Simulation summary

HSEsol predicts that the (100) surface of Y2ScInN4 (Pmm2) (11.9 Å film) has an ionization energy of 4.01 eV. HSE06+D3 gives a 2D sheet of monoclinic MgSn3O4 (C2/m, #12) (2 layers) a mean distance to the nearest neighbour of 2.086 Å, a height between the outermost atoms of 7.300 Å and a mean spacing of the layers of 4.817 Å. PBEsol predicts that a neutral N interstitial in Mg3La4Ag (P4/mmm) (32-atom cell, from the pure elements) has a formation energy of -2.54 eV. HSE06 gives trigonal SrGeTeO6 (P312, #149) a volume of 13.5 Å³ per atom. Experimentally, SrGeTeO6 (P312) has a volume of 13.34 Å³/atom (diffraction).